formula  space group  case  measured  method  remark  volume [Å³/atom]
rock-salt SrTe  Fm-3m  +1.2% biaxial strain in the (111) plane  -  LDA  -  35.2
fluorite-type PtAl2  Fm-3m  at 1.5 GPa  PtAl2 (Fm-3m) at ambient pressure: volume 17.20 Å³/atom (diffraction)  EAM (force field)  -  16.7
wurtzite GaN  P63mc  at 4 GPa  GaN (P63mc) at ambient pressure: volume 11.52 Å³/atom (diffraction)  GGA-PBEsol  -  11.1
Hf2NbC2N  P3m1  -  -  PET-OMAD-S (machine-learned potential)  -  11.6
MoNTi  P3m1  -  -  GGA-PBEsol  -  11.9
antifluorite Na2Te  -  at 2 GPa  Na2Te (Fm-3m) at ambient pressure: volume 32.42 Å³/atom (diffraction)  GGA-PBE  -  30.0
HfVNbN3  I4mm  -  -  GGA-PBEsol  not the ground state; doubtful  10.3
LaRh2Ge2  I4/mmm  -  -  PET-MAD-S 1.6 (machine-learned potential)  -  18.7
fcc Au  -  at 3 GPa  Au (Fm-3m) at ambient pressure: volume 16.88 Å³/atom (293 K, diffraction)  LDA  -  16.3
half-Heusler MgNiSb  F-43m  -  -  GGA-PBEsol  -  18.1
Al2BSb3  I-4m2  -  -  RPBE  -  26.7
KI  Fm-3m  -  volume 43.78 Å³/atom (diffraction)  PET-OMAD-S (machine-learned potential)  -  43.0
periclase (MgO)  -  -  volume 9.35 Å³/atom (300 K, diffraction)  PET-MAD-S 1.6+D3(BJ) (machine-learned potential)  -  9.1
Al3NP2  P3m1  -1.6% biaxial strain in the (11-20) plane  -  PBEsol+D3(BJ)  -  16.3
B2Ru  Pmmn  -  volume 8.97 Å³/atom (diffraction)  vdW-DF  -  9.4
matlockite-type FIPb  -  -  volume 26.33 Å³/atom (293 K, diffraction)  GGA-PBE  -  29.7
zinc-blende AlP  -  +1% biaxial strain in the (001) plane  -  MACE-MPA-0 (machine-learned potential)  -  20.8
zinc-blende InP  F-43m  -  volume 25.41 Å³/atom (diffraction)  PET-MAD-S 1.6 (machine-learned potential)  -  25.7
ScTiN2  P4/mmm  1 + 1 superlattice  -  r²SCAN  -  10.3
Ta6SnSb  Pm-3  -  -  PET-OMAD-S (machine-learned potential)  -  18.0
wurtzite AlN  P6_3mc  -  volume 10.43 Å³/atom (diffraction)  GGA-PBEsol  -  10.5
AgAl3  P-6m2  -  -  r²SCAN  -  16.3
STeZn2  P3m1  -  -  GGA-PBEsol  -  23.4
Al2GaPSb2  P3m1  -  -  LDA  -  25.2